Simulation summary

| Formula | Space group | measured | Method | Remark | Result |
|---|---|---|---|---|---|
| hcp platinum | P6₃/mmc | Pt (Fm-3m): volume 15.08 Å³/atom (diffraction) | LDA | - | volume 14.9 Å³ per atom |
| Mg1 Mn2 P2 | P3̄m1 | - | HSE06 | doubtful | elastic constant C44 29.17 GPa; Poisson's ratio (Hill average) 0.327; longitudinal speed of sound in a polycrystal 5.566 km/s; transverse speed of sound in a polycrystal 2.822 km/s; elastic Debye temperature 352.3 K |